First-principles data

## normal spinel MnGa$_2$O$_4$
MACE-MPA-0 (machine-learned potential) results
volume: 11.3 Å³ per atom

## NiAuSn6Bi2 [C2], -2.25% biaxial strain in the (010) plane
PET-OMat-S (machine-learned potential) results
volume: 25.5 Å³ per atom

## Cs$_2$Pb$_2$Cl$_3$Br$_3$ [Pmmm], +1.6% [010] uniaxial strain
PBEsol results
volume: 38.4 Å³ per atom

## indium gallium nitride InGa$_3$N$_4$ [P3m1]
LDA results
volume: 12.2 Å³ per atom

## Ge3HfO8 [P2/m]
SevenNet-0 (machine-learned potential) results
volume: 10.5 Å³ per atom

## Pt-Ni-Cu compound Pt$_2$NiCu$_3$ [P$\bar{3}$m1], -2% biaxial strain parallel to (0001)
EAM (force field) results
volume: 12.2 Å³ per atom

## zirconium titanium iodide ZrTiI$_8$ [C2], -1% biaxial strain parallel to (100)
SevenNet-l3i5+D3(BJ) (machine-learned potential) results
volume: 37.0 Å³ per atom

## lithium manganese cobalt oxide Li$_4$MnCo$_3$O$_8$ [R$\bar{3}$m], -3% biaxial strain parallel to (0001)
PBE results
volume: 8.0 Å³ per atom

## RuCoNiGe6 [Imm2]
PBEsol results
volume: 15.4 Å³ per atom

## palladium nickel silicide PdNi$_3$Si$_4$ [Pm]
PET-OMat-S (machine-learned potential) results
volume: 12.9 Å³ per atom

## Hg$_2$PI [R3m]
PBE+D3(BJ) results
volume: 31.8 Å³ per atom

## Pd$_2$Ni$_2$GeSi$_3$ [Pm], +1.5% biaxial strain parallel to (001)
PBEsol results
volume: 13.7 Å³ per atom

## Zn$_4$GeS$_6$ [Cc]
MACE-MPA-0 (machine-learned potential) results
volume: 21.0 Å³ per atom

## Sc-Mo-Cr compound ScMo$_2$Cr [P2/m], +1% biaxial strain parallel to (100)
MACE-MPA-0 (machine-learned potential) results
volume: 15.8 Å³ per atom

## GeSi3C3Sn [P3m1], -1.2% biaxial strain in the (11-20) plane
PET-OMat-S (machine-learned potential) results
volume: 14.0 Å³ per atom

## sodium lithium niobium oxide NaLiNb$_2$O$_6$ [R3], +2.4% biaxial strain parallel to (0001)
PBEsol results
volume: 11.7 Å³ per atom

## In$_2$TeSe [P4/mmm], external pressure of 1.5 GPa
LDA results
volume: 24.1 Å³ per atom

## rhombohedral Sb [R-3m], at 2 GPa
PET-OMAD-S (machine-learned potential) results
volume: 28.4 Å³ per atom
observed: Sb (R-3m) at ambient pressure: volume = 30.21 Å³/atom (299 K, diffraction)

## Cu2ZnHfS4 [I-4]
PET-OMAD-S (machine-learned potential) results
volume: 19.2 Å³ per atom

## Zr$_2$WSiO$_8$ [R3m], +0.75% [0001] uniaxial strain
PBEsol results
volume: 26.0 Å³ per atom

## Si$_3$CSn$_2$ [P3m1], +1.5% biaxial strain parallel to (0001)
PBEsol results
volume: 21.1 Å³ per atom

## tin carbide SnC [Imm2]
rev-vdW-DF2 results
volume: 17.9 Å³ per atom

## InGaSeTe [Cm]
PET-OMat-S (machine-learned potential) results
volume: 26.8 Å³ per atom

## 2D layered Cs$_3$Sb$_2$I$_9$, +1.6% biaxial strain parallel to (0001)
SevenNet-l3i5 (machine-learned potential) results
volume: 51.6 Å³ per atom
observed: unstrained Cs3Sb2I9 (P-3m1): volume = 45.73 Å³/atom (diffraction)